Simulation summary

Crystal; Space group; System; Theory; Remark; Result; measured
Li2AgF3; P-3m1; -; PBEsol; -; "a-axis lattice constant 2.903 Å; c lattice constant 8.120 Å; density ρ 5.008 g/cm³; average nearest-neighbor distance ⟨dNN⟩ 2.086 Å"; -
lithium trisulfide (Li2S3); Cmc21; -; PET-MAD-S 1.6 (machine-learned potential); -; bulk modulus B0 26 GPa; -
soda ash (Na2CO3); C2/m; +1.5% biaxial strain parallel to (001); PBE; -; "a-axis lattice constant 9.093 Å; lattice parameter b 5.420 Å; c lattice constant 6.062 Å; density ρ 2.413 g/cm³; average nearest-neighbor distance ⟨dNN⟩ 1.695 Å; smallest first-neighbour distance of oxygen 1.302 Å"; "Na2CO3 (C2/m): a = 8.92, b = 5.245, c = 6.05 Å (single crystal, 295 K, single-crystal X-ray diffraction, on the paper's own axes); unstrained Na2CO3 (C2/m): density 2.53 g/cm³ (specific gravity)"
AgBiNH; R3m; -; vdW-DF; -; cell volume per atom 18.2 Å^3/atom; -
BaGeH4; P4/nmm; -; rev-vdW-DF2; -; heat of formation -0.15 eV per atom; -
KH2PO3S; Cm; -0.5% biaxial strain parallel to (010); PBE0@PBE; -; calculated energy gap 6.78 eV; -
HfOs; Pm-3m; -; PBEsol; -; "density of electronic states g(E) within roughly 0.2 eV on either side of the Fermi level 0.178 states/eV per atom; direction-averaged Drude plasma frequency 4.529 eV; ρ0λ averaged over transport directions 22.30 10⁻¹⁶ Ω m²"; -
GaAl5P6; Cm; -; PBE; -; directionally averaged hole effective mass (harmonic mean) 0.408 m_0; -
SrSnS3; Pnma; -; HSEsol; -; calculated energy gap 1.45 eV; -
ordered Cd0.5Zn0.5S0.5Se0.5; Pmm2; +1% biaxial strain parallel to (010); PBE; doubtful; "mean electronic dielectric constant ε∞ 6.986; zero-frequency electronic refractive index (directional average) 2.643"; -
lithium fluoride (LiF); -; +0.5% biaxial strain parallel to (001); GW (G₀W₀@PBE); -; calculated minimum direct band gap 13.26 eV; unstrained LiF (Fm-3m): band gap 13.6 eV (direct, at zone centre)
silicon carbide (SiC); P-6m2; -; rev-vdW-DF2; -; "a-axis lattice constant 3.097 Å; c lattice constant 6.644 Å; density ρ 2.413 g/cm³; average nearest-neighbor distance ⟨dNN⟩ 1.788 Å"; SiC (phase not stated): density 3.2 g/cm³ (fibre)